CdGeZn2O4 (space group P2/m), on the lattice of CdSnZn2O4 / SCAN / theoretical E_gap: 1.00 eV
ZnSb2O6 (space group C2/m) / r2SCAN / volume per atom: 12.2 Å^3/atom [lab value: ZnSb2O6 (P42/mnm): volume = 11.19 Å³/atom (diffraction)]